{"compound": "Mg3NbO5", "space_group": "P1", "method": "DFT-r2SCAN", "calculated bandgap energy [eV]": 1.2}
{"compound": "BiVO4", "space_group": "C2", "method": "DFT-r2SCAN", "calculated bandgap energy [eV]": 3.3}
{"compound": "Au2SbSe3", "space_group": "P-1", "system": "no spin", "method": "r2SCAN+rVV10", "calculated bandgap energy [eV]": 0.6}
{"compound": "Ta3O2", "space_group": "P4/mmm", "method": "DFT-r2SCAN", "calculated bandgap energy [eV]": 0.0}
{"compound": "CsMnIrH6", "space_group": "P3m1", "method": "DFT-r2SCAN", "calculated bandgap energy [eV]": 2.5}
{"compound": "Ba3LaNb3O12", "space_group": "P-1", "method": "DFT-r2SCAN", "calculated bandgap energy [eV]": 3.6, "experiment": "Ba3LaNb3O12 (R-3): band gap = 4.07 eV (powder, diffuse reflectance onset)"}
{"compound": "Y2GaP3", "space_group": "Imm2", "system": "no spin", "method": "r2SCAN+rVV10", "calculated bandgap energy [eV]": 0.0}
{"compound": "Ta2O", "space_group": "P21/c", "system": "no spin", "method": "r2SCAN+rVV10", "calculated bandgap energy [eV]": 0.0}
{"compound": "LaRh", "space_group": "P63/mmc", "method": "DFT-r2SCAN", "calculated bandgap energy [eV]": 0.0}
{"compound": "GaGe2Bi", "space_group": "I-42d", "method": "DFT-HSE06", "calculated bandgap energy [eV]": 0.0}
{"compound": "BeCN2", "space_group": "R-3m", "method": "GW (G₀W₀@r2SCAN)", "calculated bandgap energy [eV]": 4.7}
{"compound": "V2O5", "space_group": "Pnma", "method": "DFT-HSE06", "calculated bandgap energy [eV]": 2.8, "experiment": "V2O5 (Pmmn): band gap = 2.23 eV"}
{"compound": "Y2MnFeO6", "space_group": "P21/c", "method": "DFT-HSE06", "calculated bandgap energy [eV]": 2.2}
{"compound": "Tm2OsTe", "space_group": "P63/mmc", "method": "DFT-PBEsol", "remark": "4f levels left out", "calculated bandgap energy [eV]": 0.0}
{"compound": "BaLaMgF7", "space_group": "P-1", "system": "no spin", "method": "r2SCAN+U", "calculated bandgap energy [eV]": 7.0}
{"compound": "CrMo4O15", "space_group": "P1", "method": "r2SCAN+rVV10", "calculated bandgap energy [eV]": 2.0}
{"compound": "Cs4SnTe4", "space_group": "I-42m", "method": "DFT-HSE06", "calculated bandgap energy [eV]": 2.4}
{"compound": "Ca2PtRhF8", "space_group": "C2/m", "method": "DFT-HSE06", "calculated bandgap energy [eV]": 2.1}
{"compound": "RhAs4", "space_group": "C2/m", "method": "r2SCAN+rVV10", "calculated bandgap energy [eV]": 0.0}
{"compound": "HgZn2O3", "space_group": "P21", "method": "r2SCAN+rVV10", "calculated bandgap energy [eV]": 0.6}
{"compound": "CsGe", "space_group": "P-43n", "method": "DFT-r2SCAN", "calculated bandgap energy [eV]": 1.8}
{"compound": "La3As4", "space_group": "C2/m", "method": "r2SCAN+rVV10", "calculated bandgap energy [eV]": 0.0}
{"compound": "beta-TaON", "method": "DFT-HSE06", "calculated bandgap energy [eV]": 3.2, "experiment": "optical gap = 2.4 eV (at an unstated temperature, by diffuse reflectance)"}
{"compound": "Be6Al2O9", "space_group": "P-31m", "method": "DFT-HSE06", "calculated bandgap energy [eV]": 8.7}
{"compound": "Ca2Pd2O5", "space_group": "Pm", "method": "DFT-r2SCAN", "calculated bandgap energy [eV]": 0.2}
{"compound": "Co3Ni", "space_group": "Pm-3n", "method": "DFT-r2SCAN", "calculated bandgap energy [eV]": 0.0}
{"compound": "Mg3CdTe4", "space_group": "P-43m", "method": "DFT-HSE06", "calculated bandgap energy [eV]": 2.8, "experiment": "Mg3CdTe4 (alloy, F-43m): band gap = 2.8 eV (film)"}
{"compound": "ZrMoMn", "space_group": "Imma", "method": "DFT-r2SCAN", "calculated bandgap energy [eV]": 0.0}
{"compound": "GaV2O6", "space_group": "Cm", "method": "DFT-HSE06", "calculated bandgap energy [eV]": 3.2}
{"compound": "Ag2TiF6", "space_group": "P42/mnm", "method": "DFT-r2SCAN", "calculated bandgap energy [eV]": 2.6}
{"compound": "Lu3GaC", "space_group": "Pm-3m", "method": "DFT-r2SCAN", "calculated bandgap energy [eV]": 0.0}
{"compound": "MgS", "space_group": "P63/m", "method": "DD-RSH-CAM", "calculated bandgap energy [eV]": 4.8}